Calculated properties

## TiSiC$_2$ [P-4m2]
LDA results
bulk modulus B$_0$: 201 GPa

## zinc-blende GaSb [F-43m]
PBEsol results
empirically predicted hardness H$_V$: 4.648 GPa
speed of sound (longitudinal, polycrystalline): 4.083 km/s
transverse sound velocity v$_t$ of the polycrystalline aggregate: 2.351 km/s
elastic Debye temperature θ$_D$: 254.3 K
lab value: Vickers hardness = 4.2 GPa (sphalerite), longitudinal speed of sound = 4.3 km/s, transverse speed of sound = 2.52 km/s, Debye temperature = 265 K

## cubic cadmium difluoride, +1.6% (001) biaxial strain
AM05 results
theoretical lowest direct bandgap: 3.447 eV
lab value: unstrained CdF2 (Fm-3m): smallest direct gap = 8.4 eV

## antifluorite disodium selenide [Fm-3m], P = 3 GPa
PBEsol results
average volume per atom: 23.4 Å³ per atom
lab value: Na2Se (Fm-3m) at ambient pressure: volume = 26.31 Å³/atom (diffraction)